Formula & Space group & System & Method & Remark & Result & measured \\
\hline
ordered Hg0.5Mg0.5Se0.25S0.25Te0.5 & Pmm2 & - & DFT (LDA) & - & volume 28.7 Å³ per atom & - \\
Al$_{2}$PtIr & P4/mmm & - & DFT-PBEsol & - & density of states within about 0.2 eV of the Fermi energy 0.395 states/eV per atom; Fermi-surface average of v$_{F}$ 5.418 10⁵ m/s; intraband plasma frequency ω$_{p}$ (isotropic average) 6.185 eV; intraband plasma frequency ω$_{p}$ (E ∥ ab) 6.953 eV; intraband plasma frequency ω$_{p}$ (E ∥ c) 4.252 eV; (ρλ)_avg over directions 10.32 10⁻¹⁶ Ω m² & - \\
CuPbBaO$_{3}$ & Imm2 & pressurized to 2.5 GPa & DFT-PBE & - & density of states within about 0.2 eV of the Fermi energy 0.119 states/eV per atom & - \\
Fe$_{3}$VN & Pm-3m & - & rSCAN & doubtful & density of states within about 0.2 eV of the Fermi energy 0.623 states/eV per atom; spin polarization ratio near the Fermi energy -69.25 %; maximum atom-resolved spin moment 2.275 Bohr magnetons & - \\
CrBiO$_{3}$ & R32 & uniaxial [0001] strain of -3% & PBE+U & - & maximum atom-resolved spin moment 2.943 Bohr magnetons & unstrained CrBiO3 (C2/c): ordered moment = 2.55 μB (for Cr, by neutron diffraction) \\
SnZrSr$_{2}$O$_{6}$ & Fm-3m & - & DFT-PBE & doubtful: it includes the strain energy of another functional's geometry & E$_{f}$ -2.79 eV/atom & - \\
Al$_{5}$InP$_{2}$As$_{4}$ & Pmm2 & biaxially strained by +2.4% in the (010) plane, cell otherwise fixed & DFT (r2SCAN) & - & m$_{h}$* (harmonic average over directions) 0.263 m_e & - \\
AgCdPO$_{4}$ & Cmcm & ε$_{biax}$ = -1% in the (001) plane & PET-OMAD-S (machine-learned potential) & - & energy difference ΔE with respect to the unstrained lattice 1.185 meV/atom; avg. in-plane stress (+ = tension) -1.513 GPa & - \\
Ge$_{2}$HfN$_{4}$ & Cc & - & B3LYP & - & calculated direct band gap 3.132 eV & - \\
kalsilite (AlKSiO$_{4}$) & P6$_{3}$ & - & DFT (r2SCAN) & - & volume 14.4 Å³ per atom & volume = 14.35 Å³/atom (diffraction) \\
GeSi$_{4}$C$_{5}$ & R3m & - & PET-OMAD-S (machine-learned potential) & without LO-TO splitting & highest optical phonon frequency at Γ 892 cm⁻¹ & - \\
CrFe$_{2}$O$_{4}$ & Imma & - & PBE+U & - & E$_{f}$ -1.92 eV/atom & - \\
Ge9Si & R3m & +3% biaxial strain in the (10-10) plane & GFN1-xTB (tight binding) & - & volume 25.0 Å³ per atom & - \\
Al$_{10}$CuPt$_{4}$ & I4/mmm & - & DFT (LDA) & doubtful: it includes the strain energy of another functional's geometry & E$_{f}$ -0.72 eV/atom & - \\
calcite-type CdCO$_{3}$ & - & ε$_{biax}$ = -2.4% in the (10-10) plane & HSE06@PBE & - & calculated bandgap 4.45 eV & - \\
InTe & P-6m2 & - & DFT (LDA) & doubtful: the gap is so narrow that the bands may be crossed or inverted & calculated bandgap 0.13 eV & InTe (I4/mcm): band gap = 0.22 eV (polycrystal, optical absorption) \\